First-principles data

tetragonal VNi2Si2 in I4/mmm by HSE06 => cell volume per atom 12.2 Å³/atom
tetragonal La2MnO2 in I4/mmm by r2SCAN (remark: not the ground state; doubtful: it relaxed to a cell whose proportions differ from the given one's by over 8%) => computed band gap 0.00 eV
tetragonal AgCu2Al in P4/mmm by PBEsol => c13 134.3 GPa, c33 151.5 GPa, c44 90.74 GPa, ν (Hill average) 0.367, polycrystalline longitudinal sound velocity 4.864 km/s, aggregate shear-wave velocity VS 2.231 km/s
LaO2 in I4/mmm, on the lattice of LaN2 by r2SCAN => N(E) within ~0.2 eV of EF 0.250 states/eV per atom, mean magnitude of the group velocity on the Fermi surface 8.070 10⁵ m/s, directionally averaged bare plasma frequency 5.510 eV, unscreened plasma energy in the basal plane 0.735 eV, free-carrier plasma energy in the c direction 9.487 eV, direction-averaged ρλ 13.45 10⁻¹⁶ Ω m²
tetragonal Cu2Bi2O2SSe in P4mm, -1.2% uniaxial strain along [001] by r2SCAN+D4 => computed band gap 0.71 eV [observed: unstrained BiCuOS0.5Se0.5 (alloy, P4/nmm): band gap 0.89 eV (infrared diffuse reflectance)]
tetragonal Ru3Pt2Ni in P4/mmm by HSE06 => computed band gap 0.00 eV
trigonal ordered VI0.25Br1.75 in P3m1 by HSE06+D3(BJ) (remark: not the ground state) => net spin moment 1.00 μ_B/atom
monoclinic Ba2CaNbO6 in C2/m, -4.5% uniaxial strain along [100] by PBEsol => lowest zone-center optical phonon frequency (negative if imaginary) 43.17 1/cm
cubic CsK2As in Fm-3m by PET-OMAD-S (machine-learned potential) => ΔHf -0.31 eV atom⁻¹
tetragonal MgZr2Al in I4/mmm by PET-MAD-S 1.6 (machine-learned potential) => cell volume per atom 20.5 Å³/atom
orthorhombic V5Pd in Cmmm by HSE06 => K0 211 GPa
rhombohedral Ca2NiPt3 in R-3m by PET-OMat-S (machine-learned potential) (remark: without LO-TO splitting) => maximum zone-center phonon frequency (no LO-TO splitting) 239 1/cm
cubic Mn2CoGe in F-43m, -2% biaxial strain in the (001) plane by r2SCAN (remark: doubtful: the run may have ended in a false, metastable or unconverged electronic or spin state) => mass density 7.622 g/cm3, ⟨dNN⟩ 2.577 angstrom, strain perpendicular to the (001) plane 3.954 %
hexagonal FeGa2Si in P6_3/mmc, on the lattice of FeAl2Si by PBEsol => ⟨dNN⟩ 2.401 angstrom, mean distance d_avg of the 11 nearest atoms from the Ga site 2.619 angstrom
trigonal CaAgCl3 in P-31m by r2SCAN+D4 => computed band gap 3.82 eV
tetragonal Zr3Au in P4/mmm by PBEsol => cell volume per atom 20.8 Å³/atom [observed: Zr3Au (Pm-3n): volume 20.64 Å³/atom (diffraction)]